DFT results

Compound & Space group & Case & Theory & Remark & Result & experiment \\
\hline
ZrSi$_{5}$C$_{6}$ & P3m1 & in the TiSi$_{5}$C$_{6}$ lattice & PBEsol & - & mean nearest-neighbour (NN) spacing 1.878 angstrom; average nearest-neighbor distance at the 4-coordinate Zr site 2.083 angstrom & - \\
Ga$_{7}$P$_{2}$As$_{5}$ & R3m & - & PET-OMAD-S (machine-learned potential) & - & V/N 21.9 Å³ per atom & - \\
Co$_{2}$Pt$_{3}$PdNi$_{2}$ & Pmm2 & ε$_{biax}$ = -3% in the (100) plane & EAM (force field) & - & V/N 12.5 Å³ per atom & - \\
TaNbW$_{2}$S$_{8}$ & Pmm2 & (010) biaxial strain, ε$_{∥}$ = +4.5%, ε$_{⊥}$ = 0 & GFN1-xTB (tight binding) & - & electronic density of states near the Fermi level (within about 0.4 eV) 0.589 states/eV per atom; strain energy 40.22 meV per atom; average of the two in-plane principal stresses (tension taken as positive) 7.400 GPa & - \\
EuGeN$_{2}$ & P3m1 & - & PET-OMat-S (machine-learned potential) & - & G$_{H}$ 11.91 GPa; modulus of elasticity (Hill average) 34.10 GPa; stiffness matrix element C11 98.29 GPa; stiffness matrix element C12 59.17 GPa; stiffness matrix element C13 82.46 GPa; stiffness matrix element C33 151.2 GPa & - \\
hexagonal Li3P & P63/mmc & -0.5% biaxial strain in the (11-20) plane & PBEsol & - & lowest Γ-point phonon frequency excluding acoustic modes (imaginary reported as negative) 127.7 cm^-1 & - \\
Pb$_{2}$ZrSnO$_{6}$ & I4mm & - & PBEsol & - & hole eff. mass (directional harmonic avg.) 0.653 mₑ & - \\
TiWO5 & I4mm & - & PET-OMat-S (machine-learned potential) & - & lowest Γ-point phonon frequency excluding acoustic modes (imaginary reported as negative) -178.9 cm^-1 & - \\
Cd$_{3}$Sn$_{5}$O$_{8}$ & P4mm & - & HSEsol & - & calculated E$_{gap}$ 0.47 eV & - \\
rutile-type tungsten dioxide & - & - & PBE & doubtful & electronic density of states near the Fermi level (within about 0.4 eV) 0.263 states/eV per atom & - \\
zirconium titanate (ZrTiO$_{4}$) & I$\bar{4}$m2 & - & PBE & - & calculated smallest direct gap 2.615 eV & ZrTiO4 (alloy, Pbcn): band gap = 3.65 eV (diffuse reflectance at room temperature) \\
PbBr2 & P-3m1 & - & rVV10 & - & V/N 35.4 Å³ per atom & PbBr2 (Pnma): volume = 30.32 Å³/atom (diffraction) \\
MnFe2Pt3Ni6 & Pmm2 & - & PBEsol & - & V/N 12.0 Å³ per atom & - \\
cubic tungsten trioxide & - & - & LDA & - & G$_{H}$ 135.4 GPa; modulus of elasticity (Hill average) 346.3 GPa; stiffness matrix element C11 684.0 GPa; stiffness matrix element C12 48.99 GPa; stiffness matrix element C44 70.09 GPa & - \\
VCoSi & F-43m & +3% uniaxial strain along [001] & AM05 & without LO-TO splitting & top zone-centre optical mode 382 cm^-1 & - \\
HfMoCN & P3m1 & - & PET-MAD-S 1.6 (machine-learned potential) & - & heat of formation -0.87 eV atom⁻¹ & - \\
zinc-blende MgSe & F-43m & - & PET-OMAD-S+D3(BJ) (machine-learned potential) & - & heat of formation -1.17 eV atom⁻¹ & MgSe (rocksalt, Fm-3m): formation enthalpy = -1.411 eV/atom (298 K) \\
Zn$_{2}$InAl$_{3}$O$_{8}$ & Cm & - & PBE+D3(BJ) & doubtful: it includes the strain energy of another functional's geometry & heat of formation -2.27 eV atom⁻¹ & - \\
InAl3N4 & P3m1 & -2.4% uniaxial strain along [0001] & PBEsol & - & lowest Γ-point phonon frequency excluding acoustic modes (imaginary reported as negative) 93.65 cm^-1 & - \\
PbSrTi$_{2}$O$_{6}$ & P4/mmm & [110], [001] shear strain component = +4.5% & rev-vdW-DF2 & - & calculated E$_{gap}$ 1.83 eV & Pb0.5Sr0.5TiO3 (alloy): optical gap = 3.55 eV (film) \\
LaCuOTe & P4/nmm & - & PBEsol & doubtful & ε$_{s}$ 22.0 & - \\
Nb$_{6}$GaSn & Pm$\bar{3}$ & - & MACE-MPA-0 (machine-learned potential) & - & V/N 18.3 Å³ per atom & - \\
HfZrTi$_{2}$O$_{8}$ & Cmm2 & under uniaxial strain of +0.5% in the [100] direction & r2SCAN & - & calculated E$_{gap}$ 2.70 eV & - \\
EuBi$_{2}$O$_{4}$Br & P4/mmm & ε$_{biax}$ = -2.4% in the (001) plane & PBE & - & cell length a 3.855 angstrom; c lattice constant 9.584 angstrom; ρ 8.324 g/cm3; mean nearest-neighbour (NN) spacing 2.418 angstrom; distance from bismuth to the closest atom in its first coordination shell 2.238 angstrom; distance from Bi to its farthest first-shell neighbor 2.238 angstrom & unstrained EuBi2O4Br (P4/mmm): a = 3.901, c = 9.179 Å (powder X-ray diffraction) \\